Calculated properties

[GGA-PBEsol] germanium nitride (I4̄3d) (remark: without LO-TO splitting): highest phonon wavenumber at q = 0 (without LO–TO splitting) = 834 cm^-1; vs experiment: Ge3N4 (Fd-3m): highest zone-centre phonon 856 cm⁻¹ (powder, Raman spectroscopy)
[HSE] Au₇Fe (Fm3̄m) (remark: not the ground state; without LO-TO splitting): highest phonon wavenumber at q = 0 (without LO–TO splitting) = 153 cm^-1